DFT results

formula	space group	system	method	remark	result	measured
HfZrTa4Mo2C6	Pm	+0.75% biaxial strain in the (010) plane	MACE-MPA-0 (machine-learned potential)	-	strain energy E$_s$ 2.251 meV/atom; avg. in-plane stress (+ = tension) 3.827 GPa	-
Ta4RuFe3	P4/mmm	-	r2SCAN	-	magnetization M 0.5 Bohr magnetons per atom	-
Co$_5$Al$_7$	Amm2, orthorhombic	+1.5% shear deformation between [100] and [010]	HSE06	doubtful: the cells may be in different spin or electronic states, so their differences needn't come from the stated change	density of electronic states g(E) within roughly 0.4 eV on either side of the Fermi level 0.286 states/eV per atom; spin polarization near E$_F$ -24.67 %; maximum site-projected spin moment 1.627 μB	-
zircon-type ytterbium orthoarsenate	-	under uniaxial strain of -3% in the [001] direction	r2SCAN	-	mean atomic volume 12 A^3/atom	unstrained YbAsO4 (I41/amd): volume = 12.64 Å³/atom (293 K, diffraction)